{"compound": "Pb2Zr3O8", "space_group": "C2/m", "method": "DFT-r2SCAN", "mean atomic volume [Å3/atom]": 16.0}
{"compound": "Fe2Si", "space_group": "P-3m1", "system": "spins alternating (11-20) planes", "method": "DFT (LDA)", "calculated bandgap [eV]": 0.00}
{"compound": "Ba3SiO", "space_group": "Pm-3m", "method": "AM05", "calculated bandgap [eV]": 0.00, "measured": "Ba3SiO (orthorhombic inverse perovskite, Pnma): band gap = 0.62 eV (ceramic, 300 K, diffuse reflectance)"}
{"compound": "RbYO2", "space_group": "P6_3/mmc", "system": "at 10 GPa", "method": "DFT-PBEsol", "cell parameter a [Å]": 3.367, "lattice parameter c [Å]": 12.39, "ρ [g/cm3]": 5.636, "nearest-neighbor distance averaged over all atoms [Å]": 2.379, "average Rb-site bond length (6 nearest neighbors) [Å]": 2.761}
{"compound": "SrCaY4O8", "space_group": "F-43m", "system": "-2.4% biaxial strain in the (001) plane, other dimensions held", "method": "DFT-PBEsol", "remark": "doubtful", "mh* (harmonic average over directions) [m_e]": 1.464}
{"compound": "Ga3AlSe3S", "space_group": "P3m1", "system": "at 4.5 GPa", "method": "rev-vdW-DF2", "median energy of optical transitions [eV]": 4.755}
{"compound": "CuPt-ordered InGaSb2", "method": "DFT (LDA)", "ΔHf [eV per atom]": -0.11}
{"compound": "HfMo3N4", "space_group": "C2/m", "system": "-3% uniaxial strain along [001], other dimensions held", "method": "DFT-PBEsol", "average DOS within approximately ±0.2 eV of the Fermi level [states/eV per atom]": 0.353, "E(ε) − E(0) [meV per atom]": 16.39, "uniaxial stress (tension positive) [GPa]": -17.48}
{"compound": "AgH4WNS4", "space_group": "I-4", "method": "r2SCAN+D3(BJ)", "calculated bandgap [eV]": 1.85}
{"compound": "Hf2Zr2NbS10", "space_group": "P3m1", "system": "+1% biaxial strain in the (0001) plane", "method": "HSE06+D3(BJ)", "calculated bandgap [eV]": 0.00}
{"compound": "Cs4BeAsP", "space_group": "R3m", "method": "rSCAN", "mh* (harmonic average over directions) [m_e]": 1.295}
{"compound": "Mn4CoAl5", "space_group": "P4/mmm", "system": "+0.5% biaxial strain in the (001) plane", "method": "DFT-r2SCAN", "mean atomic volume [Å3/atom]": 13.0}
{"compound": "Cs4Au2AsP", "space_group": "Amm2", "method": "TM", "mean atomic volume [Å3/atom]": 34.0}
{"compound": "NiZrO3", "space_group": "R-3", "method": "rigid-ion Morse (force field)", "VRH shear modulus G [GPa]": 64.96, "E_VRH [GPa]": 171.9, "νH": 0.323, "longitudinal sound velocity vl (polycrystalline) [km s⁻¹]": 6.665, "speed of sound (shear waves, polycrystal) [km s⁻¹]": 3.408, "Debye temperature derived from elastic moduli [K]": 499.9}
{"compound": "CrB2", "space_group": "Cmmm", "system": "spins parallel", "method": "DFT-PBEsol", "cell parameter a [Å]": 2.953, "unit-cell parameter b [Å]": 5.114, "lattice parameter c [Å]": 2.945, "ρ [g/cm3]": 5.498, "nearest-neighbor distance averaged over all atoms [Å]": 1.886, "measured": "CrB2 (P6/mmm): density = 5.15 g/cm³"}
{"compound": "Mo2RhAl", "space_group": "P4/mmm", "method": "DFT-HSE06", "calculated bandgap [eV]": 0.00}